DFT results

Compound; Space group; Case; Functional; Computed VBM–CBM gap [eV]; experimental value
MoNb₃N₄; P-6m2; -; LDA; 0.00; -
R-niobium(V) oxide; -; +2% equibiaxial strain in (010); revPBE0; 4.80; unstrained Nb2O5 (amorphous): band gap = 3.4 eV
SnTiS₄; P-4m2; -; evGW@r2SCAN; 1.85; -
AuScBa₂O₆; Fm-3m; -; LDA; 1.27; -
La6Co2Pd; P-31m; P-31m order with 33% unlike pairs; PBEsol; 0.00; -
V₂ZnO₄; I4₁/amd; -; MS0; 0.00; -
Sn₄Cu₂NbZr; Cm; -; HSE06; 0.00; -
Al₂In₂SeS₃; C2/m; C2/m atomic arrangement with 60% mixed pairs; r2SCAN; 0.00; -
L21 GaMnCo₂; -; uniaxial strain ∥ [110]: -1.6%; PBEsol; 0.00; unstrained GaMnCo2 (Fm-3m): band gap = 0 eV (a metal, no gap)
MgSbTe₂Cl; C2/m; -; DSH; 1.96; -
In2Sc3GaN6; Pm; -; WC; 1.13; -
RuHf₂Ge; P2₁/m; -; r2SCAN; 0.00; -
phosphoric acid; Cm; -; HSE06+D3; 7.82; -
C₂₀H₈S₂; P2₁/c; under an applied pressure of 1.5 GPa; DD-r2SCANH; 2.87; -
LiC₂S₂; C2/m; -; GW (G0W0 from r2SCAN); 2.06; -
cubic TaPb₂ScO₆; Fm-3m; under an applied pressure of 6 GPa; MVS; 3.01; -